{"compound": "Al3CuCoRhHf3", "space_group": "P-6, #174", "system": "Al_Hf (q = 0), supercell size: 27 atoms, reference: pure elements", "method": "MS0", "remark": "doubtful: it includes the strain energy of another functional's geometry", "defect formation enthalpy ΔHf [eV]": 0.95}
{"compound": "Cu2MgO4", "space_group": "Imma, #74", "method": "PBEsol+DMFT", "largest long-lived d-shell local moment in the paramagnetic state [Bohr magnetons]": 0.521, "max. d-shell μ_inst [Bohr magnetons]": 1.004}
{"compound": "Co8Nb3Ti", "space_group": "P3m1, #156", "system": "V_Nb (q = 0) (next to 12 Co and 4 Nb), supercell of 36 atoms", "method": "r²SCAN", "remark": "doubtful", "average outward displacement of the defect's nearest neighbors [Å]": -0.048, "maximum host-atom displacement [Å]": 0.228}
{"compound": "ZrScN2", "space_group": "R-3m, #166", "system": "(11-20) facet, d_slab = 11.2 Å", "method": "BEEF-vdW", "work function Φ [eV]": 2.94}
{"compound": "AuAgCs2Te2", "space_group": "P-6m2, #187", "system": "Sr_Cs, 1 in every 8 substituted", "method": "N12", "calculated gap between the highest occupied and lowest unoccupied levels [eV]": 0.000}
{"compound": "InAg2MgBa", "space_group": "I-4m2, #119", "system": "(100) facet, d_slab = 4.5 Å", "method": "GAM", "work function Φ [eV]": 2.81}
{"compound": "TiMnRuAl", "space_group": "F-43m", "system": "(110) surface, 4.2 Å film", "method": "PBEsol+SOC", "remark": "doubtful", "E_surf [J/m2]": 2.31}
{"compound": "scandium monosulfide", "space_group": "P63/mmc, #194", "system": "(10-10) facet, d_slab = 9.2 Å", "method": "r²SCAN", "work function Φ [eV]": 3.59}
{"compound": "IrK2O4", "space_group": "C2/m, #12", "system": "(001) facet, d_slab = 11.6 Å", "method": "PBEsol", "magnetic moment per atom [μ_B/atom]": 0.14}
{"compound": "wolframite-type nickel tungstate", "method": "PBEsol+SOC", "remark": "not the ground state", "maximum local spin moment [Bohr magnetons]": 1.541, "max. abs. orbital moment on a single atom [Bohr magnetons]": 0.163, "experimental value": "ordered moment = 2.25 μB (single crystal, for Ni, single-crystal neutron diffraction)"}
{"compound": "BiSb3Te3", "space_group": "C2/m, #12", "system": "S_Te (next to 3 Sb), 1 in every 18 substituted", "method": "HSE06+D3(BJ)", "calculated gap between the highest occupied and lowest unoccupied levels [eV]": 0.182}
{"compound": "Al2Ta", "space_group": "Pnma, #62", "system": "V_Al (q = 0) (site 1 of 2), 24-atom cell, Ta-rich growth conditions", "method": "MACE-MPA-0 (machine-learned potential)", "defect formation enthalpy ΔHf [eV]": 1.73}